Ti9AlMg2N12 [#164]; r²SCAN; bulk modulus B_0 275 GPa
GaCu3S4 [#31]; r²SCAN; bulk modulus B_0 87 GPa
ordered K0.5Na0.5SnCl3 [#146]; r²SCAN+rVV10; bulk modulus B_0 11 GPa
AlNa5KAs3 [#14]; r²SCAN; bulk modulus B_0 24 GPa
MoBaO4 [#141]; r²SCAN; bulk modulus B_0 56 GPa; vs observed: MoBaO4 (scheelite, I41/a): bulk modulus 56 GPa (high-pressure synchrotron powder X-ray diffraction)
MgZnTeSe [R3m]; r²SCAN+rVV10; bulk modulus B_0 51 GPa
K2Se3 [#41]; r²SCAN+rVV10; bulk modulus B_0 19 GPa
In3ZnAsSe4 [#1]; r²SCAN+rVV10; bulk modulus B_0 37 GPa
Zr2BS [P63/mmc]; PBEsol; bulk modulus B_0 155 GPa
Ti8N7 [#212]; r²SCAN; bulk modulus B_0 254 GPa
Be3Cu12Si4 [#220]; r²SCAN; bulk modulus B_0 161 GPa
ordered AgGa0.5Al0.5Se2 [#82]; r²SCAN; bulk modulus B_0 58 GPa
Nb2SnO4 [#160]; r²SCAN+rVV10; bulk modulus B_0 60 GPa
PaGe [#12]; r²SCAN; bulk modulus B_0 97 GPa
ZrGeSi [#63]; r²SCAN; bulk modulus B_0 124 GPa
ordered BeSe0.8S0.2 [#82]; r²SCAN+rVV10; bulk modulus B_0 85 GPa
Sc3B3N [P-3m1]; PBEsol; bulk modulus B_0 161 GPa
Ti2O2N [#12]; r²SCAN; bulk modulus B_0 211 GPa
CuAcO2 [#166]; r²SCAN+U; bulk modulus B_0 97 GPa
FeSi-type OsSi [#198]; r²SCAN; bulk modulus B_0 224 GPa
Be3In2Te4 [I-4m2]; r²SCAN; bulk modulus B_0 47 GPa
VLiO3 [#14]; r²SCAN; bulk modulus B_0 35 GPa
AlZnSbTe [#156]; r²SCAN+rVV10; bulk modulus B_0 54 GPa
ordered In0.25Ga0.75N [#31]; r²SCAN; bulk modulus B_0 180 GPa